First-principles data

With LAK, we obtain for Ga3 In1 P2 Sb2 [R3m, No. 160] (remark: doubtful: it includes the strain energy of another functional's geometry) an E$_{form}$ of -0.3 eV/atom. As measured, Cr1 F6 K1 Rb2 (Fm-3m) has a = 8.817 Å (diffraction). Calculations on Cr1 F6 K1 Rb2 [Fm$\bar{3}$m, No. 225] with PBE+U yield a unit cell dimension a of 9.004 Å. With r²SCAN, we obtain for Mg2 O6 Si1 Ti1 [R$\bar{3}$, No. 148] (R-3 order with 100% unlike pairs) a density ρ of 3.856 g/cm³, an avg. NN distance r$_{NN}$ of 1.859 Å, a unit cell dimension a of 4.915 Å and a c-axis length of 27.24 Å. With PBEsol, we obtain for SnPbSeTe [P21/m] (-2.4% biaxial strain in the (100) plane) a volume per atom of 29 Å^3/atom.